{"compound": "cesium potassium lithium sulfide CsKLi2S2", "space_group": "#99", "method": "DFT-r2SCAN", "calculated min. direct gap [eV]": 3.201}
{"compound": "intermetallic V2Ag3", "space_group": "#139", "method": "MACE-MPA-0 (machine-learned potential)", "shear modulus (VRH average) [GPa]": 27.73, "VRH Young's modulus [GPa]": 76.56, "elastic modulus C11 [GPa]": 198.2, "elastic modulus C12 [GPa]": 45.07, "elastic modulus C13 [GPa]": 80.17, "elastic modulus C33 [GPa]": 153.4}
{"compound": "bismuth gallium fluoride BiGaF6", "space_group": "#148", "method": "DFT-r2SCAN", "remark": "without LO-TO splitting", "maximum zone-center phonon frequency (no LO-TO splitting) [1/cm]": 583}
{"compound": "intermetallic WMoRuPt", "space_group": "#47", "method": "DFT-HSE06", "density of states within about 0.2 eV of the Fermi energy [states/eV per atom]": 0.391, "mean carrier speed at the Fermi energy [10⁵ m/s]": 8.000}
{"compound": "potassium lanthanum sulfide KLaS2", "space_group": "#194", "method": "DFT-PBEsol", "remark": "without LO-TO splitting", "maximum zone-center phonon frequency (no LO-TO splitting) [1/cm]": 267}
{"compound": "silver zinc lead telluride Ag2ZnPbTe4", "space_group": "#82", "method": "DFT-PBEsol", "remark": "without LO-TO splitting", "maximum zone-center phonon frequency (no LO-TO splitting) [1/cm]": 174}
{"compound": "InGaAsP", "space_group": "P-4m2", "system": "+1.5% uniaxial strain along [001]", "method": "DFT-PBEsol", "elastic strain energy [meV atom⁻¹]": 1.160, "tension-positive uniaxial stress [GPa]": 1.052}
{"compound": "intermetallic W3Rh5", "space_group": "#38", "system": "under an applied pressure of 6 GPa", "method": "DFT-r2SCAN", "cell length a [Å]": 4.365, "lattice parameter b [Å]": 5.431, "unit-cell parameter c [Å]": 9.504, "mass per unit volume [g/cm³]": 15.71, "average nearest-neighbour interatomic distance [Å]": 2.681, "shortest W–neighbor distance in the first coordination shell [Å]": 2.676}
{"compound": "PdCu4Sn", "space_group": "F-43m", "method": "PET-MAD-S 1.6 (machine-learned potential)", "formation energy [eV/atom]": -0.1}
{"compound": "gallium aluminum arsenide GaAlAs2", "space_group": "#156", "system": "biaxially strained by +0.5% in the (0001) plane", "method": "optPBE-vdW", "volume per atom [Å³ per atom]": 24}
{"compound": "MgSO4", "space_group": "I-4", "method": "rev-vdW-DF2", "remark": "doubtful: it includes the strain energy of another functional's geometry", "formation energy [eV/atom]": -2.1, "experiment": "MgSO4 (Cmcm): formation enthalpy -1284.9 kJ/mol (298 K)"}
{"compound": "manganese zinc cobalt selenide MnZn2CoSe4", "space_group": "#111", "system": "+1.5% [001] uniaxial strain", "method": "HSE03", "net spin moment [μB/atom]": 1.0}
{"compound": "niobium rhodium tin antimonide Nb4Rh4Sn3Sb", "space_group": "#215", "system": "biaxially strained by +1% in the (111) plane", "method": "DFT-PBEsol", "remark": "without LO-TO splitting", "maximum zone-center phonon frequency (no LO-TO splitting) [1/cm]": 223}
{"compound": "scandium nitride Sc2N", "space_group": "#166", "method": "HSEsol", "softest optical mode frequency at q = 0 (negative if unstable) [1/cm]": 224.9}
{"compound": "AlGeO3", "space_group": "#162", "method": "DFT-PBEsol", "electron effective mass [m_0]": 0.40}
{"compound": "ZnCd4S2Se3", "space_group": "#160", "system": "+2% equibiaxial strain in (0001), other strain components zero", "method": "DFT-r2SCAN", "elastic strain energy [meV atom⁻¹]": 7.774, "direction-averaged in-plane stress σip (positive for tension) [GPa]": 2.276}
{"compound": "Nb2VCN2", "space_group": "#8", "method": "DFT-PBEsol", "volume per atom [Å³ per atom]": 10}
{"compound": "nickel chromium tin oxide NiCr2SnO6", "space_group": "#146", "method": "r²SCAN+rVV10", "net spin moment [μB/atom]": 0.4}
{"compound": "HfV3CN3", "space_group": "#38", "system": "using the HfNb3CN3 cell parameters", "method": "DFT-PBEsol", "density of states within about 0.2 eV of the Fermi energy [states/eV per atom]": 0.495}
{"compound": "Ge2As2Te5", "space_group": "#164", "system": "-2.25% [11-20] uniaxial strain", "method": "DFT (LDA)", "volume per atom [Å³ per atom]": 26}
{"compound": "intermetallic Mg3TiRh4", "space_group": "#166", "method": "DFT-HSE06", "calculated band gap Eg [eV]": 0.0}
{"compound": "FeSi-type ReSi", "method": "LAK", "density of states within about 0.2 eV of the Fermi energy [states/eV per atom]": 0.610}
{"compound": "trigonal Se", "space_group": "P3121", "system": "-0.75% uniaxial strain along [1-100]", "method": "rVV10", "remark": "doubtful: it relaxed to a cell whose proportions differ from the given one's by over 8%", "calculated min. direct gap [eV]": 0.604, "experiment": "unstrained Se (P3221): smallest direct gap 1.95 eV (at an unstated temperature)"}
{"compound": "cubic Laves phase NbCr2", "system": "biaxially strained by +1% in the (001) plane", "method": "DFT-r2SCAN", "remark": "without LO-TO splitting", "maximum zone-center phonon frequency (no LO-TO splitting) [1/cm]": 404}